First-principles data

When rutile SnO2 is calculated with r2SCAN+rVV10, the isotropic shear modulus is 98.3 GPa, the isotropic Young's modulus is 256 GPa, the isotropic Poisson's ratio is 0.300, the elastic constant C11 is 259 GPa, the elastic constant C12 is 183 GPa and the elastic constant C13 is 156 GPa. Experimentally, it has a shear modulus of 101 GPa (single crystal, Voigt-Reuss-Hill average of ultrasonic elastic constants), a Young's modulus of 236 GPa (298 K), a Poisson's ratio of 0.291 (polycrystal, 293 K), a C11 of 261.7 GPa (cassiterite (rutile structure), 298 K), a C12 of 177.2 GPa (single crystal) and a C13 of 156 GPa (single crystal, ultrasonic pulse superposition).
When hcp Ho (P63/mmc) is calculated with RPBE, the volume is 32.8 Å³ per atom. When it is measured, the volume is 31.12 Å³/atom (diffraction).
We ran BEEF-vdW on the barium yttrium indium selenide Ba2YInSe5 (Cmc21) and found that its energy of formation is -1.69 eV per atom.
When the cesium silver titanium sulfide Cs2Ag2TiS4 (P42/mcm) is calculated with r2SCAN+D4, the volume is 27.6 Å³ per atom. Measurements on it find a volume of 27.35 Å³/atom (153 K, diffraction).
We ran DFT (PBEsol) on chalcopyrite MgSiP2 (I-42d) and found that its energy of formation is -0.42 eV per atom.
When 1T-ZrSe2 (P-3m1) is calculated with MS2, the energy of formation is -1.43 eV per atom.
When Bi4Si3O12 (I-43d) is calculated with revPBE+D3 (remark: of the electrons alone, at long wavelengths), the refractive index is 2.07 and the birefringence is 0.000. In the lab, it shows a refractive index of 2.06 (single crystal).
We ran r2SCAN+D3 on monticellite (CaMgSiO4) (Pnma) and found that its energy of formation is -3.26 eV per atom. Experimentally, CaMgSiO4 (Pnma) has a formation enthalpy of -2263.1 kJ/mol (monticellite, 298 K).
We ran r2SCAN meta-GGA on fluorite-type PbF2 and found that its longitudinal speed of sound is 3.75 km/s, its transverse speed of sound is 1.77 km/s and its Debye temperature is 230 K. When it is measured, the longitudinal speed of sound is 3.407 km/s (fluorite, 298 K, Hill average of single-crystal elastic constants, resonance), the transverse speed of sound is 1.7 km/s (fluorite, single crystal, 298 K, Hill average of single-crystal constants, resonance) and the Debye temperature is 219 K (cubic).
We ran r2SCANh on diamond cubic Si (Fd-3m) and found that its electronic permittivity is 11.1. As measured, Si (Fd-3m) has an electronic permittivity of 11.83 (at 3542 nm, at 0.35 eV, below the gap).
When the lithium hydride LiH (Fm-3m) is calculated with B3LYP (remark: without LO-TO splitting), the top optical phonon is 538 cm⁻¹. Measurements on LiH (Fm-3m) find a highest zone-centre phonon of 592.4 cm⁻¹.
We ran rev-vdW-DF2 on the La-Ir compound LaIr3 (R-3m) and found that its energy of formation is -0.53 eV per atom.
When MnP-type PdGe (Pnma) is calculated with vdW-DF3-opt2, the energy of formation is -0.46 eV per atom.
We ran vdW-DF3-opt2 on Zn2P2S6 (C2/m) and found that its energy of formation is -0.45 eV per atom.
We ran RPBE on scheelite-type SrMoO4 (I41/a) and found that its theoretical least direct gap is 3.76 eV.
We ran r2SCANh on Cs5P5Se12 (P-4) and found that its theoretical least direct gap is 2.55 eV. When it is measured, the optical gap is 2.17 eV (approximate, absorption edge).
When diopside (CaMgSi2O6) (C2/c) is calculated with revPBE+D3, the theoretical band gap is 5.31 eV.
We ran DFT (PBEsol) on LiNO3 (R-3c) and found that its volume is 9.5 Å³ per atom.
We ran r2SCANh on the Tm-Au compound TmAu3 (Pmmn) and found that its energy of formation is -0.78 eV per atom.
When the sodium manganese fluoride NaMnF3 (Pnma) is calculated with RPBE, the spin moment of Mn is 4.22 μB.
We ran vdW-DF-cx on Heusler Ni2HfAl and found that its spin moment of Ni is 0.00 μB.
We ran HSE06 hybrid DFT on the manganese boride Mn3B4 (Immm) and found that its energy of formation is -0.11 eV per atom. Experiment gives it a formation enthalpy of -236.4 kJ/mol (orthorhombic, 298 K).
When LaCuOTe (P4/nmm) (on the r2SCAN structure) is calculated with an optimally tuned hybrid with spin-orbit coupling, the theoretical least direct gap is 2.30 eV. Experiment gives LaCuOTe (P4/nmm) a band gap of 2.3 eV (ZrCuSiAs type).
When orthorhombic YFeO3 (Pnma) is calculated with r2SCAN+U, the spin moment of Fe is 3.94 μB.